DFT results

## paratellurite (tellurium dioxide), neutral oxygen self-interstitial (O_i), 24-atom supercell
revPBE+D3(BJ) results
computed maximum bandgap in the neighbourhood of the Fermi energy: 2.045 eV
computed occupied-unoccupied gap: 2.045 eV
experimental value: undoped TeO2 (P41212): band gap 3.58 eV (powder, 295 K, diffuse reflectance)